Simulation summary

Compound; Symmetry; System; Functional; Remark; Calculated band gap E_g [eV]; expt.
RuHf2N3; Immm, no. 71; -; SG4; -; 0.0; -
PdGe (palladium monogermanide); P2_13, no. 198; -; optB88-vdW; -; 0.0; -
MgCdInBi; Pmmm; -2.4% uniaxial strain along [001]; HSE06; -; 0.0; -
Ruddlesden-Popper dibarium stannate; I4/mmm, no. 139; +1% uniaxial strain along [001]; HSE06; -; 4.4; -
W3SiGe5; C2, no. 5; +1.8% shear strain between [001] and [010]; HISS+SOC; -; 0.0; -
Ba2NF; R-3m; +2.4% biaxial strain in the (0001) plane, other dimensions held; PBEsol; -; 1.0; -
TaAuNi2; I4/mmm; on the lattice of TaRhNi2; HSE06; -; 0.0; -
CdSnPb2Se4; Pm, no. 6; -; HSE06; -; 1.5; -
AuCs2As; Cmcm, no. 63; +0.75% biaxial strain in the (001) plane; HSE06; -; 1.5; -
YZnNS; R-3m; -; HSE06+D3(BJ); -; 1.9; -
PdTa; P4/nmm, no. 129; +1.5% biaxial strain in the (001) plane; HISS; -; 0.0; -
CuBC4N4; P-43m; -4.5% uniaxial strain along [001]; HSEsol; -; 4.8; -
CaBa2B2Se4S2; P-1, no. 2; -; DD-RSH-CAM; -; 3.2; -
BiAgOSe; P4/nmm, no. 129; +3% biaxial strain in the (110) plane, other dimensions held; MN12-SX; -; 1.0; unstrained BiAgOSe (P4/nmm): band gap 0.96 eV (powder, optical characterization)
Ca4Na4As3P; P-43m, no. 215; -; GW (G0W0@PBE); -; 2.5; -
Ni2PtCoFe2; P4mm, no. 99; -2.4% biaxial strain in the (110) plane, other dimensions held; HISS; doubtful: it relaxed to a cell whose proportions differ from the given one's by over 8%; 0.0; -
ordered PdIn0.5Ga0.5; Fm-3m, no. 225; -; LDA; -; 0.0; -
NaLaSe2; P-3m1; -; B3LYP; -; 3.4; -
AgScO2; P6_3/mmc, no. 194; at 4 GPa; GW (G0W0@r2SCAN); -; 3.7; AgScO2 (R-3m) at ambient pressure: optical gap 3.8 eV (powder, diffuse reflectance)
Pb6SSeTe4; P3m1, no. 156; -; HSE06; -; 1.1; -
CrAu2O2; P-3m1, no. 164; -; LDA; -; 0.0; -
GaB2N2P; I-4m2; +2.4% biaxial strain in the (001) plane, other dimensions held; HSE06@PBE; -; 1.9; -
Zn4SSe3; P3m1; at 1.5 GPa; r2SCAN; -; 2.1; -
GaTeI; P-1, no. 2; -; r2SCAN+D3(BJ); -; 1.1; -